Formula & Space group & System & Theory & Result & experiment \\
\hline
monoclinic SnCa$_{2}$Sr$_{4}$GeTe$_{8}$ & C2/m & - & DFT-r2SCAN & lattice parameter a 15.97 Å; b lattice parameter 9.202 Å; unit-cell parameter c 9.229 Å; density 4.928 g/cm³; mean nearest-neighbour distance 3.205 Å; conventional unit-cell parameter β 125.3 deg & - \\
C10H6S2 & P-1 & at 0.5 GPa & HSE06+D3 & electron band mass 1.43 m_e & - \\
orthorhombic CoRu & Pmma & at the lattice parameters of RuIr & BLYP & calculated band gap 0.00 eV & - \\
cubic InF$_{3}$ & Pm-3m & - & DFT-PBEsol & softest optical mode frequency at q = 0 (negative if unstable) 101.8 cm^-1; mean high-frequency relative permittivity 2.131; directionally averaged long-wavelength refractive index 1.460; birefringence Δn (n$_{e}$ − n$_{o}$) 0.000 & InF3 (R-3c): refractive index = 1.453 (at 589 nm, only one index listed) \\
Ti5Mo4Al & P4/mmm & - & DFT-HSE06 & average volume per atom 15.8 A^3/atom & - \\
Fe4RhPd2Ni & P4/mmm & - & MACE-MPA-0 (machine-learned potential) & single-crystal elastic constant C44 99.01 GPa; Poisson's ratio (Voigt–Reuss–Hill average) 0.316; longitudinal acoustic velocity (polycrystalline average) 5.292 km/s; polycrystalline transverse sound velocity 2.745 km/s; Debye characteristic temperature from elastic data 385.7 K & - \\
Ru & - & - & LAK & near-Fermi-level density of states (DOS, window half-width ≈ 0.2 eV) 0.830 states/eV per atom; average band velocity magnitude at E$_{F}$ 6.386 10⁵ m/s & - \\
orthorhombic SnCoCuTe$_{4}$ & Imma & - & DFT (LDA) & near-Fermi-level density of states (DOS, window half-width ≈ 0.4 eV) 0.531 states/eV per atom & - \\
C10H7N3 & P-1 & - & r²SCAN+D3(BJ) & average volume per atom 10.1 A^3/atom & volume = 10.36 Å³/atom (114 K, diffraction) \\
TiCo2IrSi5 & P3m1 & +0.5% biaxial strain in the (0001) plane & MS-PBEl & near-Fermi-level density of states (DOS, window half-width ≈ 0.2 eV) 0.493 states/eV per atom; strain energy per atom 0.556 meV per atom; avg. in-plane stress (+ = tension) 1.238 GPa & - \\
TiNi2Si3 & R3m & at 1.5 GPa & DFT-PBEsol & average volume per atom 13.4 A^3/atom & - \\
tetragonal Hf$_{2}$O & P4$_{2}$/mnm & - & r²SCAN+SOC & average volume per atom 15.4 A^3/atom & - \\
orthorhombic BiYO$_{2}$Se & Cmcm & +2.4% biaxial strain parallel to (100) & DFT-HSE06 & lattice parameter a 5.374 Å; b lattice parameter 12.37 Å; unit-cell parameter c 5.566 Å; density 7.343 g/cm³; mean nearest-neighbour distance 2.471 Å; min. O–1NN distance 2.260 Å & - \\
monoclinic C$_{2}$H$_{8}$NO$_{2}$P & P2$_{1}$/c & - & rVV10 & average volume per atom 8.4 A^3/atom & - \\
rhombohedral Al$_{9}$PdAg$_{5}$ & R3 & +1.2% biaxial strain parallel to (10-10) & DFT-HSE06 & near-Fermi-level density of states (DOS, window half-width ≈ 0.4 eV) 0.237 states/eV per atom & - \\
cubic NbSe$_{2}$ & Pa-3 & - & r²SCAN+D3(BJ) & polycrystalline transverse sound velocity 2.320 km/s; Debye characteristic temperature from elastic data 279.8 K & NbSe2 (P63/mmc): Debye temperature = 210 K \\
trigonal Al$_{4}$GaBAs$_{6}$ & P3m1 & - & DFT-r2SCAN & E$_{f}$ -0.40 eV per atom & - \\
tetragonal CuSrSF & P4/nmm & [001] axis strained uniaxially by -1.2% & DFT-PBEsol & electron band mass 0.32 m_e & - \\
cubic diamond (C) & - & - & DFT-PBEsol & Poisson's ratio (Voigt–Reuss–Hill average) 0.079; Vickers hardness (empirical model) 79.65 GPa; longitudinal acoustic velocity (polycrystalline average) 18.03 km/s; polycrystalline transverse sound velocity 12.19 km/s; Debye characteristic temperature from elastic data 2227 K & Poisson's ratio = 0.07 (diamond, 298 K), Vickers hardness = 10000 kgf/mm² (diamond, natural), longitudinal speed of sound = 18000 m/s (diamond, average value), transverse speed of sound = 12.8 km/s (diamond), Debye temperature = 2230 K (diamond, low-temperature value) \\
IrSi & P63/mmc & - & optB88-vdW & Debye characteristic temperature from elastic data 333.9 K & - \\
HfVSeTe3 & Pm & on the lattice of HfNbSeTe3 & r²SCAN+rVV10 & magnetic moment 0.24 μB per atom & - \\
orthorhombic VInO$_{4}$ & Cmcm & +3% (001) biaxial strain, out-of-plane dimension fixed & HSE06+BSE & electron–hole binding energy of the lowest direct excitonic state 1.154 eV; lowest dipole-allowed exciton energy 3.789 eV; 589 nm refractive index with excitonic contributions included 2.074 & - \\
rhombohedral Hg$_{4}$PbSSe$_{4}$ & R3m & - & MACE-MPA-0 (machine-learned potential) & E$_{f}$ -0.13 eV per atom & - \\
monoclinic Al$_{5}$Cu$_{3}$NiPt & Cm & - & PET-OMat-S (machine-learned potential) & B$_{0}$ 127 GPa & - \\